When unstrained SiO2 (P3221) is measured, the volume is 12.58 Å³/atom (298 K, diffraction). Within DFT-PBEsol, β-cristobalite SiO2 (I-42d) (under uniaxial strain of +2% in the [110] direction) is found to have an average volume per atom of 15.6 Å3/atom.
Within HISS, orthorhombic YNi3Si2 (Cmmm) is found to have a density of states N(E) averaged over approximately EF ± 0.2 eV of 0.402 states/eV per atom.
As measured, AlN (F-43m) has a smallest direct gap of 5.93 eV (film, spectroscopic ellipsometry). Within DD-r2SCANH, 3C-AlN (applied [110]–[001] shear of +1.12%) is found to have a calculated Eg^dir of 6.429 eV.
Within PET-OMat-S (machine-learned potential), cubic ZrNbAl4 (F-43m) ((001) biaxial strain, ε = +1%) is found to have an average volume per atom of 17.1 Å3/atom.
Within DFT-PBEsol, orthorhombic AgCu2AsTe4 (Pmn21) is found to have a frequency of the lowest Γ-point optical mode (negative values denote imaginary frequencies) of 29.72 cm-1.
triclinic AlSeH (P1) was studied in G0W0+BSE, where its binding energy of the first direct exciton equals 0.635 eV, its lowest bright exciton energy equals 3.548 eV and its BSE refractive index at 589 nm equals 2.345.
trigonal Zr3PtSe8 (P-3m1) (3 GPa) was studied in DFT (LDA), where its density of states N(E) averaged over approximately EF ± 0.4 eV equals 0.205 states/eV per atom.
tetragonal Cs2AgCl7 (I4/mmm) (under uniaxial strain of +0.8% in the [001] direction) was studied in DD-RSH-CAM, where its calculated band gap Eg equals 2.51 eV.
Within PET-OMAD-S (machine-learned potential), monoclinic In2Al (C2/m) is found to have a ΔEf of 0.12 eV atom⁻¹.
Within DFT-HSE06, Ni6CoSb (P-6m2) is found to have a ΔEf of -0.10 eV atom⁻¹.
Within DFT-HSE06, orthorhombic Lu4CS2 (Cmmm) is found to have a ΔEf of -1.39 eV atom⁻¹.
Within DFT-r2SCAN, hexagonal Hf2Al (P-62m) is found to have a frequency of the lowest Γ-point optical mode (negative values denote imaginary frequencies) of 103.7 cm-1.
Y2GeCl2 (C2/m) was studied in r2SCAN+D3(BJ), where its average volume per atom equals 26.2 Å3/atom.
monoclinic Hg2Al (P21/m) was studied in DFT-PBEsol, where its ΔEf equals 0.05 eV atom⁻¹.
trigonal SrRu2O6 (P-31m) ((10-10) biaxial strain, ε = +1.6%) was studied in DFT-PBEsol, where its elastic strain energy equals 2.567 meV atom⁻¹ and its average in-plane stress (σxx + σyy)/2 (tensile > 0) equals 1.882 GPa.
rhombohedral Ga2Al3PBi4 (R3m) was studied in WC, where its density of states N(E) averaged over approximately EF ± 0.2 eV equals 0.057 states/eV per atom.